Simulation summary

Calculations on orthorhombic SbGaAlP<sub>3</sub> (Imm2, #44) with MACE-MPA-0 (machine-learned potential) yield a formation energy per atom of -0.20 eV per atom.
With SCAN, we obtain for monoclinic ordered Si<sub>2.5</sub>Ge<sub>0.5</sub>C<sub>2</sub> (Cm, #8) (remark: doubtful: it includes the strain energy of another functional's geometry) a formation energy per atom of 0.17 eV per atom.
Calculations on stannite Cu2ZnSiS4 (I-42m) with LDA yield a formation energy per atom of -0.68 eV per atom.
Calculations on orthorhombic K<sub>3</sub>TaNb<sub>2</sub>O<sub>9</sub> (Cmmm, #65) with SevenNet-0 (machine-learned potential) yield a formation energy per atom of -2.55 eV per atom.
Calculations on monoclinic HfWGa<sub>6</sub> (C2/m, #12) with LDA (remark: doubtful: it includes the strain energy of another functional's geometry) yield a formation energy per atom of -0.17 eV per atom.
As measured, GaN (P63mc) has a formation enthalpy of -130 kJ/mol, or -0.67 eV per atom (a quantity whose measured values have been debated). Calculations on GaN (P63/mmc) with LAK (remark: doubtful: it includes the strain energy of another functional's geometry) yield a formation energy per atom of -0.32 eV per atom.
Calculations on Li2SnWO6 (P4/m) with PBEsol yield a formation energy per atom of -1.96 eV per atom.
Calculations on tetragonal Bi<sub>2</sub>ScAlO<sub>6</sub> (P4/mmm, #123) with PBEsol yield a formation energy per atom of -2.12 eV per atom.
Calculations on orthorhombic TiMoAl<sub>4</sub> (Amm2, #38) with LDA (remark: doubtful: it includes the strain energy of another functional's geometry) yield a formation energy per atom of -0.30 eV per atom.
Calculations on monoclinic InAlPBi (Pm, #6) with PBE (remark: doubtful: it includes the strain energy of another functional's geometry) yield a formation energy per atom of -0.08 eV per atom.
With PBE, we obtain for cubic Ta<sub>4</sub>FeTe<sub>4</sub>Se<sub>4</sub> (F-43m, #216) (remark: not the ground state) a formation energy per atom of -0.48 eV per atom.
Calculations on Mg2ZnO3 (P-6m2) with PBEsol yield a formation energy per atom of -2.27 eV per atom.
Calculations on trigonal Ge<sub>2</sub>SbGaTe<sub>5</sub> (P3m1, #156) with vdW-DF-C09 (remark: doubtful: it includes the strain energy of another functional's geometry) yield a formation energy per atom of -0.16 eV per atom.
With PBEsol, we obtain for rhombohedral Pb<sub>5</sub>C<sub>4</sub>Ge (R3m, #160) a formation energy per atom of 1.30 eV per atom.
With r2SCAN, we obtain for orthorhombic CrGe<sub>2</sub>Se<sub>3</sub> (Immm, #71) (remark: doubtful: it includes the strain energy of another functional's geometry) a formation energy per atom of -0.29 eV per atom.
With PET-OMAD-S (machine-learned potential), we obtain for Hg2SSe (P3m1) a formation energy per atom of -0.19 eV per atom.
Calculations on monoclinic HfPtS<sub>4</sub> (P2/m, #10) with SevenNet-l3i5+D3(BJ) (machine-learned potential) yield a formation energy per atom of -1.03 eV per atom.
With MACE-MPA-0 (machine-learned potential), we obtain for orthorhombic Sr<sub>3</sub>As<sub>4</sub> (Fdd2, #43) a formation energy per atom of -0.93 eV per atom.
Calculations on ZnBe2N2 (P-3m1) with LDA (remark: doubtful: it includes the strain energy of another functional's geometry) yield a formation energy per atom of -0.86 eV per atom.
Calculations on tetragonal Sc<sub>2</sub>MnO<sub>4</sub> (P4/ncc, #130) with PBE+U yield a formation energy per atom of -3.13 eV per atom.
With AM05, we obtain for tetragonal La<sub>2</sub>RhIn<sub>8</sub> (P4/mmm, #123) (remark: doubtful: it includes the strain energy of another functional's geometry) a formation energy per atom of -0.50 eV per atom.
Calculations on hexagonal ordered Zr<sub>0.5</sub>Ti<sub>0.5</sub>N (P-6m2, #187) (started as P-6m2) with WC (remark: doubtful: it includes the strain energy of another functional's geometry) yield a formation energy per atom of -1.81 eV per atom.
With r2SCAN, we obtain for rhombohedral RuBiFe<sub>2</sub>O<sub>6</sub> (R3, #146) (remark: doubtful: it includes the strain energy of another functional's geometry) a formation energy per atom of -1.32 eV per atom.
With PBEsol, we obtain for tetragonal CuSn<sub>3</sub> (P4/mmm, #123) a formation energy per atom of 0.06 eV per atom.
Calculations on CdZnAsI (P3m1) with PBE+D3(BJ) yield a formation energy per atom of -0.31 eV per atom.
When KNbO3 (Amm2) is measured, the formation enthalpy is -1336 kJ/mol, or -2.769 eV/atom (orthorhombic perovskite, powder, 298 K, oxide melt solution calorimetry with thermochemical cycle). Calculations on orthorhombic perovskite potassium niobate with PBE yield a formation energy per atom of -2.55 eV per atom.
Calculations on hexagonal TiSiC<sub>2</sub> (P6<sub>3</sub>mc, #186) with PBEsol yield a formation energy per atom of -0.09 eV per atom.
In the lab, CaCl2 (Pnnm) shows a formation enthalpy of -795.8 kJ/mol. Calculations on CaCl2 (Fm-3m) with PBE yield a formation energy per atom of -2.40 eV per atom.
With SevenNet-0 (machine-learned potential), we obtain for trigonal Cu<sub>2</sub>Al<sub>3</sub> (P-3m1, #164) a formation energy per atom of -0.18 eV per atom.
Calculations on trigonal Hg<sub>3</sub>S<sub>2</sub>Se (P3m1, #156) with PBEsol yield a formation energy per atom of -0.18 eV per atom.
Calculations on trigonal ZrTaNb<sub>2</sub>N<sub>4</sub> (P3m1, #156) with LAK (remark: doubtful: it includes the strain energy of another functional's geometry) yield a formation energy per atom of -1.26 eV per atom.
With PW91, we obtain for trigonal HfSi<sub>2</sub>CGe<sub>2</sub> (P3m1, #156) (remark: doubtful: it includes the strain energy of another functional's geometry) a formation energy per atom of 0.19 eV per atom.